[SevenNet-l3i5 (machine-learned potential)] Zn2InGaO5 (P63/mmc), (0001)-plane biaxial strain: +4.5%: strain energy per atom = 31.30 meV per atom, direction-averaged in-plane stress σip (positive for tension) = 8.313 GPa
[r2SCAN] Cu2PbGeS4 (I-4), (001)-plane biaxial strain: +1.2%: relative change in the (001) interplanar spacing = -1.692 %
[PBE] Zr3TaS8 (P2/m), on the lattice of Zr3TaSe8 (remark: doubtful: the average over energy may be far from the value at the Fermi level itself, and can even change the other way): mean density of states in a window of roughly ±0.4 eV centred on EF = 0.320 states/eV per atom
[GFN1-xTB (tight binding)] ZrSe2 (P-3m1), -4.5% uniaxial strain along [11-20], other dimensions held (remark: doubtful: it relaxed to a cell whose proportions differ from the given one's by over 8%): strain energy per atom = 14.87 meV per atom, uniaxial tensile stress (negative in compression) = -4.497 GPa
[PBE] SnWS2Te2 (P3m1) (remark: doubtful: it includes the strain energy of another functional's geometry): formation energy = -0.17 eV atom⁻¹
[PET-MAD-S 1.6 (machine-learned potential)] Y3NbO7 (Cmmm), at p = 20 GPa: mean atomic volume = 12.1 Å^3/atom
[r2SCAN] ordered Ge1.5Si1.5N4 (Cc): calculated minimum direct energy gap = 4.091 eV
[PBE] rock-salt NbC (Fm-3m): C44 = 166.6 GPa, Hill-averaged Poisson ratio = 0.225, speed of sound (longitudinal, polycrystalline) = 8.613 km s⁻¹, transverse sound velocity vt of the polycrystalline aggregate = 5.130 km s⁻¹, Debye temperature from elastic constants = 755.1 K [observed: C44 = 150 GPa (rock salt, single crystal), Poisson's ratio = 0.22 (cubic, 293 K), Debye temperature = 742 K (from elastic constants, per gram-atom of alloy)]
[PBE+SOC] NiAs-type BaO (P63/mmc), -0.5% biaxial strain in the (0001) plane: calculated minimum direct energy gap = 2.479 eV [observed: unstrained BaO (NaCl type, Fm-3m): smallest direct gap = 3.98 eV (single crystal, 2 K, direct gap at X point)]
[r2SCAN] AlB2-type HoB2, (0001)-plane biaxial strain: +1% (remark: doubtful): mean density of states in a window of roughly ±0.2 eV centred on EF = 0.305 states/eV per atom, spin polarization near the Fermi level = -6.93 %
[PBE] GeSiO4 (P1), P1 order with 50% unlike pairs (remark: doubtful: the cells may differ in a second way, such as a distortion that only some of them made, so their differences needn't come from the stated change): mean atomic volume = 16.2 Å^3/atom
[PET-OMAD-S (machine-learned potential)] NbRu2Al (P4/mmm): softest optical mode frequency at q = 0 (negative if unstable) = 161.6 cm⁻¹
[PBEsol] SrMn2As2 (P-3m1), (0001)-plane biaxial strain: +2% (remark: not the ground state): calculated bandgap = 0.00 eV
[PBEsol] ordered Ge0.25Si0.75O2 (C2/m), biaxially strained by +2.4% in the (001) plane, cell otherwise fixed: calculated minimum direct energy gap = 3.031 eV
[PET-OMat-S (machine-learned potential)] Li2Ta2P3Cl3 (Amm2): mean atomic volume = 18.6 Å^3/atom
[PBE] ordered Cd0.5Zn0.5S (P3m1): directionally averaged hole effective mass (harmonic mean) = 0.392 m_e
[r²SCAN+rVV10] Ge2HfSnO6 (P4/mmm): calculated minimum direct energy gap = 1.980 eV
[PBEsol] Co3Ni3Sn4S4 (Cm), (001)-plane biaxial strain: +0.8%: lattice parameter a = 9.290 Å, b lattice parameter = 5.366 Å, c-axis lattice parameter = 9.229 Å, volumetric mass density = 7.344 g cm⁻³, average nearest-neighbour interatomic distance = 2.289 Å, shortest Ni–X distance (X in the first shell) = 2.149 Å
[PET-MAD-S 1.6 (machine-learned potential)] Ba2PbZr3O9 (P4/mmm), at p = 5 GPa: mean atomic volume = 14.3 Å^3/atom
[HSE06] ZnSnO3 (R3m), (0001)-plane biaxial strain: +1.2%: calculated minimum direct energy gap = 1.312 eV [observed: unstrained ZnSnO3 (R-3): band gap = 3.7 eV (powder, optical absorption)]
[PBEsol] ordered Cd0.25Hg0.25Zn0.5S (Cm): directionally averaged hole effective mass (harmonic mean) = 0.278 m_e
[r2SCAN] Pb5Ti3Mn2O15 (Pmm2): maximum site-projected spin moment = 2.890 Bohr magnetons
[PBE] MgCu2O4 (I41/a): formation energy = -1.10 eV atom⁻¹
[PBEsol] LuAlTa2O8 (P2), at the lattice parameters of LuScTa2O8: average nearest-neighbour interatomic distance = 1.977 Å, average distance from the Al site to its 6 nearest neighbors = 2.017 Å